Calculated properties

According to rev-vdW-DF2, SiC (P-6m2, hexagonal) (-1% biaxial strain in the (0001) plane) has a lowest ω_opt(Γ) (< 0 if imaginary) of 66.45 1/cm. According to PBEsol0, TiNiSn (F-43m, cubic) (on the lattice of HfNiSn) has a calculated E_gap of 1.23 eV. According to DFT-LDA, MgAgSb (F-43m, cubic) (at 6 GPa) has a DOS within ~0.2 eV of EF of 0.141 states/eV per atom. At the DFT (PBE) level, rutile GeO2 (P42/mnm) shows a calculated smallest valence-to-conduction band gap at the same k-point of 1.632 eV. In the lab, GeO2 (P42/mnm) shows a band gap of 4.68 eV (rutile). According to DFT (PBE), LaScO3 (P-6m2, hexagonal) has an electron effective mass of 0.50 m₀. At the PET-OMat-S (machine-learned potential) level, CoAgAl3 (P3m1, trigonal) shows a bulk elastic modulus of 111 GPa. According to DFT (PBEsol), NbW2 (P-3m1, trigonal) has an atomic volume of 16.2 Å3/atom. At the PET-OMat-S (machine-learned potential) level, Ca2PI (R-3m, rhombohedral) (at 2 GPa) shows a mean κ_lat (T = 300 K) of 3.290 W/m-K, a lattice thermal conductivity perpendicular to the c axis at 300 K of 3.730 W/m-K, a lattice thermal conductivity κL along c at 300 K of 2.410 W/m-K and a mean phonon thermal conductivity κph at 300 K, excluding phonon-isotope scattering of 3.305 W/m-K. At the DFT-LDA level, zincblende BP (+2.4% uniaxial strain along [001], other dimensions held) shows a harmonic mean of the directional hole effective masses of 0.278 m₀, an E_strain of 6.933 meV per atom and a uniaxial tensile stress (negative in compression) of 8.391 GPa. According to WC, zincblende BAs has an electron effective mass of 0.29 m₀. According to GW (G0W0 from PBE), cubic K3Sb (Fm-3m, cubic) has a calculated smallest valence-to-conduction band gap at the same k-point of 1.412 eV. As measured, it has a band gap of 1.4 eV (cubic, p-type photocathode). According to HSE06@PBE, CdZnSe2 (P-4m2) (-3% uniaxial strain along [001], other dimensions held) has a calculated E_gap of 1.86 eV. In the lab, unstrained CdZnSe2 (alloy, F-43m) shows a band gap of 2.1 eV (experimental value quoted from Adachi's 2009 compilation). At the DFT (PBEsol) level, zincblende AlP (-1% uniaxial strain along [001]) shows a calculated smallest valence-to-conduction band gap at the same k-point of 3.136 eV. In experiments on unstrained AlP (F-43m), the smallest direct gap is 3.56 eV (300 K). At the DFT (PBEsol) level, CdMgS2 (P3m1) shows a crystallographic density Dx of 3.541 g/cm^3, an average distance from each atom to its closest neighbor of 2.465 Å, a unit-cell parameter a of 4.070 Å, a unit-cell edge length c of 6.566 Å and an average distance from the Mg site to its 4 nearest neighbors of 2.454 Å. According to r2SCAN meta-GGA, ZnTe (F-43m) (+1.6% biaxial strain in the (001) plane, other dimensions held) has an E_strain of 4.988 meV per atom and an average in-plane stress (tensile positive) of 1.621 GPa. At the GFN1-xTB (tight binding) level, CuAu-ordered InGaP2 (P-4m2) (-1.5% biaxial strain in the (001) plane) shows an E_strain of 3.318 meV per atom and an average in-plane stress (tensile positive) of -1.501 GPa.